MgZn7O8 (Pm, no. 6), -0.8% uniaxial strain parallel to [010]
functional: LDA
calculated band gap: 1.0 eV

CsGaOSe (Pmm2), at 1 GPa
functional: PBE
density of states within about 0.2 eV of the Fermi level: 0.191 states/eV per atom
mean Fermi velocity: 3.341 10⁵ m/s

WTiMoS6, sheet, +0.5% in-plane uniaxial strain perpendicular to the shortest lattice vector
functional: optB86b-vdW
ionization potential: 6.3 eV

1T'-TaTe2
functional: LDA
volume: 25 Å³/atom
lab value: volume = 26.32 Å³/atom (diffraction)

CsCl-type LiAg (Pm-3m, no. 221)
functional: PBE
Poisson's ratio (Hill average): 0.356

ScGa2AlO6 (Cm, no. 8), +1.5% biaxial strain parallel to (100)
functional: PBE
remark: doubtful
hole mass (harmonic mean over directions): 2.451 m_e

NaSb (P4/mmm, no. 123), -1% biaxial strain parallel to (001)
functional: PBEsol
density of states within about 0.2 eV of the Fermi level: 0.289 states/eV per atom
mean Fermi velocity: 12.02 10⁵ m/s
energy relative to the unstrained cell: 2.133 meV/atom
mean in-plane stress, positive in tension: -1.088 GPa

Pr3Ni3Pb4 (I-43d, no. 220)
functional: PBE
remark: 4f levels left out
calculated gap between filled and empty bands at the mesh's k-points, which can be wider than the band gap (0 if under 0.1 eV): 0.00 eV

KLiH2O2 (Amm2), at 6 GPa
functional: GLLB-SC
calculated smallest direct gap: 7.638 eV

Mg3Cd2O5 (Immm, no. 71), +3% biaxial (001) strain at constant perpendicular cell length
functional: PBE0+D3(BJ)
calculated smallest direct gap: 3.894 eV

LaBiAl2O6 (I-42m, no. 121), +2.4% biaxial strain parallel to (001)
functional: r²SCAN
strain normal to the (001) plane: -1.895 %

Al2NP (R3m)
functional: LDA
lowest optical phonon at the zone centre (negative if imaginary): 149.8 cm⁻¹